{"formula": "SrMgAg2", "sg": "Pna21", "xc": "r2SCAN", "mean atomic volume [Å³ per atom]": 24.8}
{"formula": "ordered InTe0.5Se0.5", "sg": "P-6m2", "xc": "r2SCAN+rVV10", "mean atomic volume [Å³ per atom]": 32.5}
{"formula": "Ba2Bi2O5", "sg": "P21/c", "xc": "r2SCAN+rVV10", "mean atomic volume [Å³ per atom]": 18.3}
{"formula": "Mn5Fe3", "sg": "Cmmm", "xc": "r2SCAN", "mean atomic volume [Å³ per atom]": 12.7}
{"formula": "olivine-type LiScGeO4", "xc": "r2SCAN+U", "mean atomic volume [Å³ per atom]": 11.3}
{"formula": "MgMn2Ga2O8", "sg": "Imm2", "xc": "r2SCAN+U", "mean atomic volume [Å³ per atom]": 10.8}
{"formula": "CaMg2As2", "sg": "P-3m1", "expt.": "volume 23.26 Å³/atom (diffraction)", "xc": "r2SCAN", "mean atomic volume [Å³ per atom]": 23.3}
{"formula": "Ag2GeTeSe2", "sg": "Cmc21", "xc": "HSE06+D3", "mean atomic volume [Å³ per atom]": 26.4}
{"formula": "Pd3S4", "sg": "R-3m", "xc": "optB86b-vdW", "mean atomic volume [Å³ per atom]": 17.3}
{"formula": "HfTiIr", "sg": "I4mm", "xc": "r2SCAN", "mean atomic volume [Å³ per atom]": 16.9}
{"formula": "Sr2TmTaO6", "sg": "P21/c", "expt.": "volume 13.90 Å³/atom (diffraction)", "xc": "HSE06", "mean atomic volume [Å³ per atom]": 13.8}
{"formula": "Ti5Ni3", "sg": "P4/mmm", "xc": "r2SCAN", "mean atomic volume [Å³ per atom]": 14.2}